Task: estimate the r2SCAN+rVV10 result for monoclinic strontium iodide (SrI2) in No. 12.
Answer: atomic volume 52.1 Å³ per atom
Measurements on SrI2 (Pbca) find a volume of 41.18 Å³/atom (diffraction).

Task: estimate the r2SCAN+U result for rhombohedral NaCoAlF6 in No. 146.
Answer: atomic volume 11.8 Å³ per atom

Q: What does r2SCAN give for monoclinic RbSi3As3 in No. 10?
A: The atomic volume is 28.0 Å³ per atom.

Task: estimate the r2SCAN+U result for rhombohedral K3Mn2O8 in No. 166.
Answer: atomic volume 15.4 Å³ per atom

Q: What does PBE give for hexagonal SrCaCu in No. 186?
A: The atomic volume is 35.5 Å³ per atom.

Task: estimate the PBE result for tetragonal GdMgAu2 in No. 123.
Answer: atomic volume 21.6 Å³ per atom

Q: What does r2SCAN give for tetragonal Sr12Ni2Sn3 in No. 139?
A: The atomic volume is 37.2 Å³ per atom.

Q: What does PBE give for tetragonal magnesium fluoride (MgF2) in No. 131?
A: The atomic volume is 38.5 Å³ per atom.
Experiment gives MgF2 (P42/mnm) a volume of 10.87 Å³/atom (diffraction).

Task: estimate the r2SCAN result for monoclinic Li5V3O8 in No. 5.
Answer: atomic volume 8.5 Å³ per atom

Q: What does PBE give for hexagonal Sc2ZrO4S in No. 194?
A: The atomic volume is 12.8 Å³ per atom.

Q: What does r2SCAN give for rhombohedral SbB3S6 in No. 146?
A: The atomic volume is 31.0 Å³ per atom.

Task: estimate the r2SCAN+rVV10 result for orthorhombic Ba2HfTe4 in No. 65.
Answer: atomic volume 43.7 Å³ per atom

Q: What does r2SCAN+U give for Ba2AgUO6 in I4/mmm?
A: The atomic volume is 16.1 Å³ per atom.

Task: estimate the r2SCAN result for orthorhombic Ba2Cu2O5 in No. 47.
Answer: atomic volume 14.1 Å³ per atom

Task: estimate the r2SCAN+rVV10 result for monoclinic Cs2NaP7 in No. 9.
Answer: atomic volume 31.4 Å³ per atom

Q: What does r2SCAN+U+rVV10 give for orthorhombic Fe(OH)Cl in No. 36?
A: The atomic volume is 12.9 Å³ per atom.

Task: estimate the r2SCAN result for rhombohedral Mg3WO6 in No. 146.
Answer: atomic volume 10.5 Å³ per atom

Q: What does r2SCAN+rVV10 give for monoclinic Ga(SO4)F in No. 15?
A: The atomic volume is 11.0 Å³ per atom.

Task: estimate the PBE result for orthorhombic ReP2 in No. 58.
Answer: atomic volume 15.4 Å³ per atom

Task: estimate the r2SCAN+rVV10 result for Cs2Rh3Nb3Te12 in P1 (no spin).
Answer: atomic volume 34.8 Å³ per atom

Q: What does PBE give for trigonal palladium ditelluride (PdTe2) in No. 164?
A: The atomic volume is 25.3 Å³ per atom.
Experimentally, it has a volume of 23.90 Å³/atom (113 K, diffraction).

Task: estimate the r2SCAN+rVV10 result for K4CrP2Br2 in P2/m.
Answer: atomic volume 32.5 Å³ per atom

Q: What does r2SCAN give for monoclinic lithium lanthanum orthosilicate (LiLaSiO4) in No. 14?
A: The atomic volume is 12.4 Å³ per atom.

Q: What does r2SCAN give for tetragonal magnesium superoxide (Mg(O2)2) in No. 88?
A: The atomic volume is 18.9 Å³ per atom.